First-principles data

Si$_{4}$CGe$_{3}$ (Amm2), As$_\text{Ge}$ (site 2 of 2), site fraction 1/12 / PET-MAD-S 1.6 (machine-learned potential) / ΔE$_{sub}$: -0.15 eV
RuRhAl2 (P4/mmm) / LDA / DOS within ~0.2 eV of E$_{F}$: 0.408 states/eV per atom / mean magnitude of the group velocity on the Fermi surface: 5.489 10⁵ m/s
CdZn2S3 (I-4m2), neutral O interstitial, 30-atom cell / r2SCAN / largest displacement magnitude among host-lattice atoms: 0.590 Å
ordered Ge$_{0.5}$Si$_{0.5}$O$_{2}$ (Pmn2$_{1}$), (100)-oriented surface, thickness t = 8.4 Å / LAK / ionization potential (IP): 7.31 eV
A15 Mo$_{3}$Ir, Ni$_\text{Ir}$, site fraction 1/8 / MACE-MPA-0 (machine-learned potential) / ΔE$_{sub}$: 0.67 eV
ordered Zr$_{0.75}$Ti$_{0.25}$PtSi (Pm) / r2SCAN+rVV10+SOC / DOS within ~0.4 eV of E$_{F}$: 0.299 states/eV per atom
NbWS$_{3}$Se (P3m1), neutral V$_\text{S}$ (site 3 of 3), referenced to the elemental phases, 24 atoms per supercell, biaxial ε$_{∥}$ = +2% in (0001) / LDA (remark: doubtful: it includes the strain energy of another functional's geometry) / formation energy E$_{f}$: 4.38 eV
ordered Mg$_{0.5}$Zn$_{0.5}$O (P-4m2), Au$_\text{Mg}$, doped with 25% gold / PBE (remark: doubtful: the moment doesn't fit the electron count, so bands are partly filled on this k-mesh) / theoretical largest energy gap near the Fermi level: 0.805 eV / theoretical HOMO-LUMO energy gap ΔE$_{HL}$: 0.000 eV; vs lab value: Mg0.5Zn0.5O (alloy, P63mc): band gap 4.5 eV (film)
MoSeTe (R3m) / PBE+D3(BJ) / theoretical electronic band gap: 0.57 eV
Ca$_{12}$BiP$_{2}$Sb$_{3}$O$_{3}$ (Fmm2) / r2SCAN (remark: doubtful: it includes the strain energy of another functional's geometry) / formation energy from the elements: -1.84 eV atom⁻¹
ordered Hf$_{0.25}$Zr$_{0.75}$S$_{2}$ (P1), neutral F$_\text{i}$, 24 atoms per supercell / PBE / net spin magnetization integrated over the cell: 1 μB / largest atomic spin magnetic moment: 0.156 μB
ordered W$_{0.5}$Mo$_{0.5}$Si$_{2}$ (Imma), (110)-oriented surface, thickness t = 3.9 Å / r2SCAN+SOC / theoretical electronic band gap: 0.00 eV
Cd5S4Se (R3m), (11-20) surface, 8.5 Å film / HSE06@PBE / ionization potential (IP): 6.58 eV
Hg2Zn3SeTe4 (Imm2), (010) surface, 6.5 Å film / PBE+D3 / EA: 3.69 eV
2H-GaSb / PBEsol / theoretical electronic band gap: 0.00 eV; vs lab value: GaSb (P63mc): band gap 0.84 eV (nanostructure, monochromated valence EELS onset)
beta-Y$_{2}$Si$_{2}$O$_{7}$ (C2/m), (110)-oriented surface, thickness t = 10.8 Å / PBEsol / ionization potential (IP): 6.34 eV
α-PbO2-type GeO$_{2}$, (001)-oriented surface, thickness t = 7.3 Å / PBE0@PBE / ionization potential (IP): 9.10 eV
NbMoS$_{4}$ (C2/m) / SevenNet-l3i5 (machine-learned potential) (remark: doubtful: it includes the strain energy of another functional's geometry) / formation energy from the elements: -0.91 eV atom⁻¹
Zn4SSeTe2 (Cm) / PBE / bulk elastic modulus: 51 GPa
ordered Cd$_{0.5}$Zn$_{0.5}$Te (R3m), neutral V$_\text{Zn}$, pure-element reservoirs, 28-atom supercell / LDA (remark: doubtful: it includes the strain energy of another functional's geometry) / formation energy E$_{f}$: 2.27 eV
GaAlO$_{3}$ (R3c), (11-20)-oriented surface, thickness t = 7.3 Å / PBEsol / average nearest-neighbor distance: 1.845 Å / film thickness (nucleus to nucleus): 6.841 Å / shortest nearest-neighbor distance: 1.759 Å
MgHf2N3I (P4/mmm) / PW91 / atomic volume: 15.3 Å^3/atom
ScInGaN$_{3}$ (P3m1) / PBEsol / atomic volume: 11.0 Å^3/atom
Pd3Pt5Se8 (P1) / PET-OMat-S (machine-learned potential) / bulk elastic modulus: 106 GPa